Task: estimate the DFT-HSE06 result for wurtzite InAs (#186) (+0.8% [0001] uniaxial strain).
Answer: calculated electronic band gap 0.39 eV
In experiments on InAs (wurtzite, P63mc), the band gap is 0.44 eV (nanostructure, 300 K, polarized photocurrent spectroscopy).

Q: What does HSE12s give for monoclinic Rh3Pd2PtO6 (#12)?
A: The calculated electronic band gap is 0.00 eV.

Q: What does DFT-HSE06 give for rhombohedral ordered Cd0.5Hg0.5Se0.5Te0.5 (#160)?
A: The calculated electronic band gap is 0.19 eV.

Task: estimate the DFT-HSE06 result for tetragonal Zr5Nb3 (#123).
Answer: calculated electronic band gap 0.00 eV